Calculated properties

crystal & symmetry & functional & volume per atom [Å³/atom] & measured \\
\hline
SrSiN2 & Cmce & PET-MAD-S 1.6 (machine-learned potential) & 13.7 & SrSiN2 (P21/c): volume = 13.71 Å³/atom (150 K, diffraction) \\
H2CdO2 & P-3m1 & PBE+D3(BJ) & 10.0 & H2CdO2 (Cm): volume = 9.85 Å³/atom (diffraction) \\
orthorhombic Sn3HfO8 & Immm & MACE-MPA-0+D3(BJ) (machine-learned potential) & 12.4 & - \\
D0a Ni3Ta & - & EAM (force field) & 11.9 & volume = 12.22 Å³/atom (diffraction) \\
ScBiSb2Te6 & Cm & PET-OMAD-S+D3(BJ) (machine-learned potential) & 29.5 & - \\
monoclinic SnTiS4 & P2/m & vdW-DF & 23.7 & - \\
cubic HgCdRb2F6 & Fm-3m & SevenNet-0 (machine-learned potential) & 19.1 & - \\
hexagonal Pd3Pt3Si2Ge & P-6 & PBEsol & 14.5 & - \\
rhombohedral Bi2Te3 & R-3m & PBE+D3(BJ) & 33.6 & volume = 33.87 Å³/atom (diffraction) \\
monoclinic Cu3InO2 & P2 & MACE-MPA-0 (machine-learned potential) & 15.5 & - \\
Al5SbPAs3 & Cm & GFN1-xTB (tight binding) & 22.2 & - \\
rutile VO2 & P42/mnm & LDA & 9.4 & volume = 9.77 Å³/atom (diffraction) \\